[GFN1-xTB (tight binding)] WNb2ReS8 [Pmm2], -3% biaxial strain in the (001) plane (remark: doubtful: it relaxed to a cell whose proportions differ from the given one's by over 8%): atomic volume = 15 A^3/atom
[PET-MAD-S 1.6+D3(BJ) (machine-learned potential)] WMo₃S₄Se₄ [P3m1], +1.5% [112̄0] uniaxial strain: atomic volume = 19 A^3/atom
[GGA-PBEsol] AuNi2 [I4/mmm], spins ferromagnetic: atomic volume = 13 A^3/atom
[PET-MAD-S 1.6 (machine-learned potential)] HfZr3C4 [P4/mmm]: atomic volume = 13 A^3/atom
[GGA-PBE] Ti₃Ta₃Ru₄Cu₂ [P3̄m1], -2.4% equibiaxial strain in (0001): atomic volume = 15 A^3/atom
[r²SCAN] YSn₂ [Fd3̄m]: atomic volume = 27 A^3/atom
[GGA-PBEsol] Cd₅STe₄ [R3m]: atomic volume = 32 A^3/atom
[GGA-PBEsol] BaMgBiCl [P4/nmm], at 1.5 GPa: atomic volume = 34 A^3/atom
[GGA-PBEsol] tin nitride [I4̄3d]: atomic volume = 15 A^3/atom
[GGA-PBEsol] InAlPAs [R3m], -2% equibiaxial strain in (0001): atomic volume = 23 A^3/atom
[r²SCAN] lanthanum aluminate [Imma], +3.6% equibiaxial strain in (001): atomic volume = 11 A^3/atom [measured: unstrained LaAlO3 (Pm-3m): volume = 11.08 Å³/atom (diffraction)]
[GGA-PBE] Co₇Si₄ [P6̄m2], spin-restricted: atomic volume = 11 A^3/atom
[GGA-PBE] Fe₂Pt₃Pd₃ [P4mm], -2.25% equibiaxial strain in (001): atomic volume = 15 A^3/atom
[LDA] Ru₂Rh [C2/c], -2.4% [001] uniaxial strain: atomic volume = 13 A^3/atom
[PBE+D3(BJ)] HfSnS₄ [P3m1]: atomic volume = 22 A^3/atom
[GGA-PBEsol] IrCoCu₄Al₆ [P2/m], under an applied pressure of 8 GPa: atomic volume = 13 A^3/atom
[RPBE+D3] GeSi3O8 [Immm], +1.5% biaxial strain in the (001) plane: atomic volume = 9 A^3/atom
[GGA-PBE] C15 CaPd₂: atomic volume = 19 A^3/atom
[CHGNet 0.3.0 (machine-learned potential)] MnRuO₃ [R3c]: atomic volume = 11 A^3/atom
[PET-OMat-S (machine-learned potential)] HfZrTiN₃ [P3m1]: atomic volume = 11 A^3/atom
[GGA-PBE] NaCl-type erbium monosulfide (remark: not the ground state): atomic volume = 22 A^3/atom [measured: volume = 20.15 Å³/atom (diffraction)]
[PET-MAD-S 1.6 (machine-learned potential)] KSnO₃ [P4mm]: atomic volume = 16 A^3/atom
[r²SCAN] HfRuSi [P-62m]: atomic volume = 16 A^3/atom
[GGA-PBE] ferberite (iron tungstate), +1.6% [001] uniaxial strain: atomic volume = 11 A^3/atom [measured: unstrained FeWO4 (P2/c): volume = 11.66 Å³/atom (diffraction)]